Calculated properties

| Compound | Space group | experiment | Method | Remark | Result |
|---|---|---|---|---|---|
| rhombohedral NaNGeO | R3m | - | DFT-PBE | - | electron effective mass m* 0.35 m_e |
| NaH | Fm-3m | highest zone-centre phonon 500.3 cm⁻¹ (powder, zone-centre TO phonon) | DFT-PBE | without LO-TO splitting | maximum zone-center phonon frequency (no LO-TO splitting) 495 cm⁻¹ |
| Li | Fm-3m | volume 21.35 Å³/atom (diffraction) | SevenNet-l3i5 (machine-learned potential) | - | mean atomic volume 20.1 Å3/atom |
| NaAg3Cl4 | Pm-3m | - | DFT-PBEsol | - | modulus of rigidity (Hill average) 10.95 GPa; VRH Young's modulus 30.56 GPa; highest phonon frequency at q = 0 for the cell used in the calculation 220.6 cm⁻¹; mixing enthalpy with respect to Fm-3m AgCl and Fm-3m NaCl -1.962 meV atom⁻¹; ν_VRH 0.396; speed of sound (longitudinal, polycrystalline) 3.583 km/s |